At the PET-OMat-S (machine-learned potential) level, LiAgCuTaTe4 (space group No. 16) shows an E_form of -0.41 eV/atom.
At the DFT-r2SCAN level, Ca-site Hf in CaPt4Si2 (space group No. 136) (1-in-4 replacement) shows a lattice parameter a of 7.846 Å, a unit-cell parameter c of 3.706 Å, a mean dopant–neighbour distance over the 20 closest atoms of 3.271 Å and a per-atom volume change ΔV/V0 of -0.803 %.
At the MACE-MPA-0 (machine-learned potential) level, YC2 (space group Fmmm) shows a V/N of 14.0 Å³/atom. In the lab, YC2 (I4/mmm) shows a volume of 13.95 Å³/atom (diffraction).
According to DFT-r2SCAN, In-site Hg (site 1 of 2) in Zr5AgIn4 (space group No. 123) (1-in-16 replacement) has a substitution energy of 0.34 eV.